Computed values

- orthorhombic Ti-Nb-Co-Cu compound Ti$_{2}$NbCo$_{8}$Cu (Pmm2), ε$_{biax}$ = +2% in the (001) plane, all other strains zero: r2SCAN calculated band gap 0.00 eV
- LiNbS3 (R3c), -4.5% biaxial strain in the (0001) plane: PBE0@PBE calculated band gap 2.21 eV
- trigonal Mg$_{6}$S$_{2}$Se$_{3}$Te (P3m1): LDA bulk modulus 51 GPa
- ZrTi3Si4 (Cmc21), -1.5% biaxial strain in the (100) plane: PBE density of states within about 0.4 eV of the Fermi level 0.384 states/eV per atom, energy relative to the unstrained cell 6.001 meV/atom, mean in-plane stress, positive in tension -4.271 GPa
- trigonal hafnium zirconium titanium nitride HfZr$_{2}$Ti$_{3}$N$_{6}$ (P3m1), ε$_{biax}$ = -0.5% in the (11$\bar{2}$0) plane: SevenNet-0 (machine-learned potential) volume 10.8 Å³/atom
- tetragonal copper silver chloride CuAgCl$_{2}$ (P$\bar{4}$m2), P = 1 GPa: GFN1-xTB (tight binding) (remark: doubtful: it relaxed to a cell whose proportions differ from the given one's by over 8%) calculated band gap 1.77 eV
- orthorhombic manganese iron nickel oxide MnFeNiO$_{4}$ (Imma), P = 5 GPa: PBEsol (remark: doubtful: the average over energy may be far from the value at the Fermi level itself, and can even change the other way) spin polarisation near the Fermi level 62.52 %
- rhombohedral Mg$_{2}$SnSiO$_{6}$ (R3), ε$_{biax}$ = -1.5% in the (0001) plane: PBEsol+D3(BJ) volume 9.6 Å³/atom
- fcc Co: RPBE density of states within about 0.2 eV of the Fermi level 1.178 states/eV per atom, mean Fermi velocity 3.839 10⁵ m/s, spin polarisation near the Fermi level -76.20 %, largest spin moment on one atom 1.692 μB [lab value: Co (cubic close-packed (fcc), nanocrystalline, Fm-3m): ordered moment 1.8 μB (film, 21.6 nm, for Co, 300 K, SQUID magnetometry)]
- monoclinic zirconium oxide ZrO$_{2}$ (P2$_{1}$/c), cell parameters taken from TiO$_{2}$: HSEsol calculated smallest direct gap 5.781 eV [lab value: unstrained ZrO2 (monoclinic, P21/c): smallest direct gap 5.3 eV (electron energy loss spectroscopy)]
- monoclinic strontium tungsten silicide Sr$_{5}$W$_{5}$Si$_{6}$ (Cm): PBEsol volume 23.0 Å³/atom
- rhombohedral BaTiO$_{3}$ (R3m): PBE0 calculated smallest direct gap 5.222 eV [lab value: BaTiO3 (tetragonal, P4mm): smallest direct gap 3.05 eV (single crystal, 298 K, from k^2 extrapolation, optical absorption edge)]
- HfSSe (R3m): optB88-vdW volume 23.7 Å³/atom
- tetragonal Mn-Fe-Pt compound MnFePt$_{2}$ (I$\bar{4}$m2), [001] axis strained uniaxially by -1.5%: PBE density of states within about 0.2 eV of the Fermi level 0.717 states/eV per atom, mean Fermi velocity 3.120 10⁵ m/s, spin polarisation near the Fermi level 54.73 %, largest spin moment on one atom 3.499 μB, energy relative to the unstrained cell 1.705 meV/atom, uniaxial stress, positive in tension -2.428 GPa
- WMo3S4Se4 (Pm): rev-vdW-DF2 volume 19.2 Å³/atom
- hexagonal KGeAsCl$_{2}$ (P$\bar{6}$m2): PBE formation energy -0.73 eV/atom